Task: estimate the HSE06 result for Zr2V2C3N in R-3m (constrained to the Ti2V2C3N lattice).
Answer: calculated band gap 0.00 eV

Task: estimate the r2SCAN+rVV10 result for CuZnO2 in P3m1 (uniaxial [1-100] strain of +2%, laterally clamped).
Answer: calculated band gap 0.00 eV

Task: estimate the HSEsol result for Ti3Si5C8 in P3m1.
Answer: calculated band gap 1.71 eV

Q: What does rVV10 give for In4SeS2 in R-3m?
A: The calculated band gap is 0.00 eV.

Task: estimate the HSE06 result for HfRuGe in P-62m.
Answer: calculated band gap 0.00 eV

Task: estimate the HSE06+D3(BJ) result for SOI2 in P2_1/c (pressurized to 1 GPa).
Answer: calculated band gap 1.90 eV

Task: estimate the vdW-DF-C09 result for wurtzite-stannite Cu2CdSiS4.
Answer: calculated band gap 1.22 eV
In the lab, it shows a band gap of 2.45 eV (orthorhombic).

Q: What does M06 give for Ga2SeTe2 in Imm2 (+0.75% uniaxial strain along [100])?
A: The calculated band gap is 2.55 eV.
Experiment gives unstrained Ga2SeTe2 (defect zincblende, vacancies without long-range order, F-43m) a band gap of 1.27 eV (optical transmission and reflectance).

Q: What does HSE06 give for ε-FeSi?
A: The calculated band gap is 1.50 eV.
As measured, it has a band gap of 0.06 eV (electrical transport).

Task: estimate the HSE06 result for VW3O8 in Imm2.
Answer: calculated band gap 0.00 eV

Q: What does rev-vdW-DF2 give for Ni2Se3S in Cm?
A: The calculated band gap is 0.00 eV.

Task: estimate the HISS result for Hf4C2GeZn in P-6m2.
Answer: calculated band gap 0.00 eV

Q: What does WC give for InGaP2 in P3m1?
A: The calculated band gap is 0.46 eV.
Measurements on InGaP2 (phase not stated) find a band gap of 1.8 eV.

Task: estimate the HSE06 result for CsHgTlCl6 in P312 (uniaxial strain ∥ [11-20]: +3%).
Answer: calculated band gap 3.30 eV

Q: What does r2SCAN+rVV10 give for Hf3Co in Cmcm?
A: The calculated band gap is 0.00 eV.

Task: estimate the HSE06 result for Hf5ZrMnZn5 in Imm2.
Answer: calculated band gap 0.00 eV

Task: estimate the LDA result for NbSnSi6C4Ge4 in Amm2.
Answer: calculated band gap 0.00 eV

Q: What does HSE06 give for BaLaNiSbO6 in Cm (on the lattice of BaLaNiBiO6)?
A: The calculated band gap is 3.63 eV.

Task: estimate the HISS result for Dy2CuGa in P4/mmm (uniaxial strain ∥ [001]: -1.5%) (remark: not the ground state).
Answer: calculated band gap 0.00 eV

Q: What does DSH give for C22H12N2O2S in P-1 (pressurized to 1 GPa)?
A: The calculated band gap is 2.06 eV.

Task: estimate the LDA result for HfTiSnS6 in R-3 (ordering with R-3 symmetry, 100% of pairs unlike).
Answer: calculated band gap 0.32 eV

Task: estimate the HSE06 result for B4N2PAs in Cm.
Answer: calculated band gap 0.00 eV

Task: estimate the HSE06 result for half-Heusler ErNiSb in F-43m (remark: doubtful).
Answer: calculated band gap 0.25 eV

Q: What does HSE06+D3(BJ) give for PSe2 in R-3m?
A: The calculated band gap is 0.00 eV.